{"formula": "NiCuAl3", "sg": "P-3m1, no. 164", "xc": "SevenNet-l3i5 (machine-learned potential)", "bulk modulus K [GPa]": 131}
{"formula": "Na4Li2MnCl8", "sg": "I4/mmm, no. 139", "case": "Br-for-Cl substitution (Br_Cl) (next to 2 Li and 4 Na), 1 in every 16 substituted", "xc": "WC", "total magnetic moment per cell [μB]": 10, "maximum local spin moment [μB]": 4.369}
{"formula": "Cd3SeTe2(010)", "sg": "Imm2, no. 44", "case": "film thickness 6.7 Å", "xc": "DFT (LDA)", "electron affinity (EA) [eV]": 4.14}
{"formula": "orthorhombic LiMgN", "xc": "DFT (LDA)", "computed widest DOS gap near the Fermi level EF [eV]": 2.349, "computed energy gap between occupied and unoccupied states [eV]": 2.349, "measured": "LiMgN (alloy, Fm-3m): band gap 3.3 eV"}
{"formula": "Bh CoPt(11-20)", "case": "film thickness 5.4 Å", "xc": "MACE-MPA-0 (machine-learned potential)", "surface energy σ [J/m^2]": 1.98}
{"formula": "LiPtIn2", "sg": "Fm-3m", "case": "neutral Pt-on-In antisite, 32-atom cell", "xc": "DFT-PBE", "mean outward relaxation of the nearest neighbours around the defect [Å]": -0.043, "greatest distance moved by any host atom [Å]": 0.171}
{"formula": "HfIrSi2", "sg": "Pmn21", "case": "(100) surface, 12.1 Å film", "xc": "DFT-PBEsol", "workfunction [eV]": 4.55}
{"formula": "LaMn2Li3", "sg": "P6/mmm", "case": "Lu substituting for La, 1 in 6", "xc": "vdW-DF-C09", "remark": "doubtful: it includes the strain energy of another functional's geometry", "substitutional energy [eV]": 0.14}